NaVSi₂O₆ pyroxene
functional: revTPSS
cell volume per atom: 11 Å3/atom
experiment: volume = 10.67 Å³/atom (296 K, diffraction)

monazite-type SrSeO₄
functional: revTPSS
cell volume per atom: 15 Å3/atom
experiment: volume = 14.52 Å³/atom (diffraction)

monoclinic ZnWO₄
functional: SCAN
cell volume per atom: 11 Å3/atom
experiment: volume = 11.07 Å³/atom (293 K, diffraction)

cubic perovskite TlMnCl₃ (Pm3̄m)
functional: B3LYP
cell volume per atom: 27 Å3/atom

LaAu₂Ge₂ (I4/mmm)
functional: HSE06+D3
cell volume per atom: 20 Å3/atom

orthorhombic CaCl₂ (Pnnm)
functional: revPBE
cell volume per atom: 31 Å3/atom
experiment: volume = 28.09 Å³/atom (diffraction)

Hf₂SnC MAX phase
functional: optB86b-vdW
cell volume per atom: 17 Å3/atom

Cs2TeI6 (Fm-3m)
functional: DFT (LDA)
cell volume per atom: 41 Å3/atom

Mo (Im-3m)
functional: r²SCANh
cell volume per atom: 16 Å3/atom
experiment: volume = 15.58 Å³/atom (diffraction)

Sr(N₃)₂ (Fddd)
functional: DFT (LDA)
cell volume per atom: 14 Å3/atom

LaOBr (P4/nmm)
functional: DFT-PBEsol
cell volume per atom: 21 Å3/atom
experiment: volume = 21.31 Å³/atom (diffraction)

LaTi₂Al₂₀ (Fd3̄m)
functional: r²SCAN+D3
cell volume per atom: 17 Å3/atom
experiment: volume = 17.52 Å³/atom (298 K, diffraction)

triclinic CuWO4 (P-1)
functional: optB86b-vdW
cell volume per atom: 11 Å3/atom
experiment: volume = 11.02 Å³/atom (diffraction)

Ga₂Sn₂S₅ (Pna2₁)
functional: MS2
cell volume per atom: 24 Å3/atom
experiment: volume = 23.33 Å³/atom (diffraction)

LaTe₃ (Cmcm)
functional: DFT (r2SCAN)
cell volume per atom: 33 Å3/atom

NaCl-type ThN
functional: BLYP
cell volume per atom: 18 Å3/atom
experiment: volume = 17.07 Å³/atom (diffraction)

InSb₂S₄Cl (C2/m)
functional: optB86b-vdW
cell volume per atom: 24 Å3/atom
experiment: volume = 24.32 Å³/atom (293 K, diffraction)

ScAlO3 perovskite (Pnma)
functional: revTPSS
cell volume per atom: 9 Å3/atom
experiment: volume = 9.30 Å³/atom (diffraction)

C14 CaMg₂
functional: RPBE
cell volume per atom: 29 Å3/atom
experiment: volume = 28.74 Å³/atom (293 K, diffraction)

antifluorite Na₂Se (Fm3̄m)
functional: LAK
cell volume per atom: 26 Å3/atom
experiment: volume = 26.31 Å³/atom (diffraction)

orthorhombic CrB
functional: PBE+D3
cell volume per atom: 8 Å3/atom
experiment: volume = 8.50 Å³/atom (diffraction)

tetragonal CsAuBr₃ perovskite
functional: DFT-PBE
cell volume per atom: 37 Å3/atom

Na₂In₂GeS₆ (Cc)
functional: DFT (LDA)
cell volume per atom: 24 Å3/atom
experiment: volume = 25.07 Å³/atom (293 K, diffraction)

CaTaO₂N (Pmc2₁)
functional: r²SCAN+rVV10
cell volume per atom: 12 Å3/atom

Ru₂TiGe (Fm3̄m)
functional: BLYP
cell volume per atom: 15 Å3/atom

cubic Hf₃N₄ (I4̄3d)
functional: optB88-vdW
cell volume per atom: 11 Å3/atom
experiment: volume = 10.75 Å³/atom (diffraction)

O'3-NaNiO2 (C2/m)
functional: r²SCAN+U
cell volume per atom: 10 Å3/atom
experiment: volume = 9.98 Å³/atom (diffraction)

InBr3 (C2/m)
functional: hybrid DFT (HSE06)
cell volume per atom: 37 Å3/atom
experiment: volume = 30.33 Å³/atom (diffraction)

TiCl₄ (P2₁/c)
functional: revPBE
remark: it relaxed far from the starting structure
cell volume per atom: 64 Å3/atom
experiment: volume = 29.62 Å³/atom (150 K, diffraction)

orthorhombic Ag₂CrO₄
functional: PBE+D3
remark: D3 may have made this false
cell volume per atom: 14 Å3/atom
experiment: volume = 13.99 Å³/atom (diffraction)

BiO(IO₃) (Pca2₁)
functional: SCAN
cell volume per atom: 15 Å3/atom
experiment: volume = 14.96 Å³/atom (296 K, diffraction)

CuSCN (Pbca)
functional: DFT (r2SCAN)
cell volume per atom: 16 Å3/atom
experiment: volume = 16.53 Å³/atom (diffraction)